DFT results

With r2SCAN meta-GGA, we obtain for BaKP (space group F-43m, no. 216) a formation energy from the elements of -0.9 eV per atom.
With DFT (PBEsol), we obtain for Sc6O3N2 (space group C2/m, no. 12) a formation energy from the elements of -2.5 eV per atom.
Calculations on Zn2HgTe3 (space group Imm2, no. 44) with r2SCAN meta-GGA yield a formation energy from the elements of -0.4 eV per atom.
Calculations on Cu3HfZr2 (space group P4/mmm, no. 123) with DFT (PBEsol) yield a formation energy from the elements of -0.1 eV per atom.
With MS-PBEl, we obtain for Sc4Ag2HgAl (space group R-3m) (remark: doubtful: it includes the strain energy of another functional's geometry) a formation energy from the elements of -0.5 eV per atom.
Calculations on BiTl2SbO8 (space group Immm, no. 71) with MS1 yield a formation energy from the elements of -0.9 eV per atom.
With r²SCAN+D4, we obtain for wurtzite-stannite CdCu2SiSe4 (remark: doubtful: it includes the strain energy of another functional's geometry) a formation energy from the elements of -0.5 eV per atom.
Calculations on AlNi2Sc3 (space group P4/mmm, no. 123) with LAK (remark: doubtful: it includes the strain energy of another functional's geometry) yield a formation energy from the elements of -0.4 eV per atom.
Calculations on Pb2GeTe3 (space group Immm, no. 71) with MS2 (remark: doubtful: it includes the strain energy of another functional's geometry) yield a formation energy from the elements of -0.2 eV per atom.
Calculations on Al2Ir3Ta (space group P6_3/mmc, no. 194) with rVV10 (remark: doubtful: it includes the strain energy of another functional's geometry) yield a formation energy from the elements of -0.7 eV per atom.
Calculations on HfCuO3 (space group R-3, no. 148) with r2SCAN meta-GGA yield a formation energy from the elements of -2.4 eV per atom.
With MACE-MPA-0 (machine-learned potential), we obtain for Ir6W2SiGe3 (space group I4mm, no. 107) a formation energy from the elements of -0.2 eV per atom.
With BEEF-vdW, we obtain for IrTiO4 (space group Pmmm, no. 47) (remark: doubtful: it includes the strain energy of another functional's geometry) a formation energy from the elements of -1.9 eV per atom.
Calculations on AlCd2AgTe4 (space group I-42m, no. 121) with DFT (PBEsol) yield a formation energy from the elements of -0.3 eV per atom.
Calculations on cubic Cu5Lu with DFT (PBEsol) yield a formation energy from the elements of -0.2 eV per atom. Measurements on it find a formation enthalpy of -113 kJ/mol (give or take 0.02, by direct synthesis calorimetry).
Calculations on Al7Ta6 (space group R-3m, no. 166) with optPBE-vdW yield a formation energy from the elements of -0.2 eV per atom.
With r²SCAN+SOC, we obtain for Zr8Sc (space group P6/mmm, no. 191) a formation energy from the elements of 0.0 eV per atom.
Calculations on MoAlZrN3 (space group I4mm, no. 107) with r2SCAN meta-GGA yield a formation energy from the elements of -1.2 eV per atom.
With PET-OMat-S (machine-learned potential), we obtain for AlCu2Co2Ir (space group Imm2, no. 44) a formation energy from the elements of 0.0 eV per atom.
Calculations on YKSiSe2S2 (space group P2_1, no. 4) with HSE06 hybrid DFT yield a formation energy from the elements of -1.5 eV per atom.
Calculations on PbZr2SrBa2O9 (space group P-3m1, no. 164) with SevenNet-0 (machine-learned potential) yield a formation energy from the elements of -2.7 eV per atom.
Calculations on NiMg2Se4 (space group Imma, no. 74) with DFT (PBEsol) (remark: doubtful: it relaxed to a cell whose proportions differ from the given one's by over 8%) yield a formation energy from the elements of -0.6 eV per atom.
Calculations on Sn2Cu2Ba (space group P4/nmm, no. 129) with DFT (PBEsol) yield a formation energy from the elements of -0.4 eV per atom.
Calculations on Zn2Sn4Se5Te (space group P3m1, no. 156) with DFT (PBEsol) yield a formation energy from the elements of -0.3 eV per atom.